First-principles data

1. Sr2Fe4GeP3 (Amm2): PBEsol cell volume per atom 16.1 Å³/atom
2. Zn4S2SeTe (P3m1): Stillinger-Weber (force field) cell volume per atom 23.0 Å³/atom
3. In3Ga4AlAs8 (Pm): r2SCAN cell volume per atom 24.9 Å³/atom
4. Nb3Au2 (I4/mmm), under uniaxial strain of -1.5% in the [001] direction: PBEsol cell volume per atom 17.2 Å³/atom [experiment: unstrained Nb3Au2 (I4/mmm): volume = 17.34 Å³/atom (diffraction)]
5. Ga2B3NSb4 (R3m): MACE-MPA-0 (machine-learned potential) cell volume per atom 18.8 Å³/atom
6. B2 ScAu: PET-OMAD-S (machine-learned potential) cell volume per atom 18.9 Å³/atom [experiment: volume = 19.14 Å³/atom (diffraction)]
7. WNi5Al4 (P4/mmm), (001) biaxial strain, ε = +3%: HSE06 cell volume per atom 12.1 Å³/atom
8. VFe5S8 (Pm): r2SCAN cell volume per atom 15.5 Å³/atom
9. PbTa2O6 (P-31m): r2SCAN cell volume per atom 14.6 Å³/atom
10. IrNiAg2Al6 (Amm2): r2SCAN cell volume per atom 14.7 Å³/atom
11. gray As (R-3m): r²SCAN+rVV10 cell volume per atom 21.9 Å³/atom [experiment: volume = 21.53 Å³/atom (diffraction)]
12. Fe3Pt4Cu (P4/mmm): EAM (force field) cell volume per atom 12.8 Å³/atom
13. L10 VRh: HSE06 cell volume per atom 13.2 Å³/atom [experiment: volume = 13.58 Å³/atom (diffraction)]
14. Sn2ZrPbO6 (P4mm): SCAN cell volume per atom 14.0 Å³/atom
15. C5FeO5 (C2/c), 2 GPa: r²SCAN+D3(BJ) cell volume per atom 13.3 Å³/atom [experiment: C5FeO5 (C2/c) at ambient pressure: volume = 16.01 Å³/atom (diffraction)]
16. C4H5NO4S (P-1), +1.5% biaxial strain in the (001) plane: r²SCAN+rVV10 cell volume per atom 9.8 Å³/atom [experiment: unstrained C4H5NO4S (P-1): volume = 10.29 Å³/atom (150 K, diffraction)]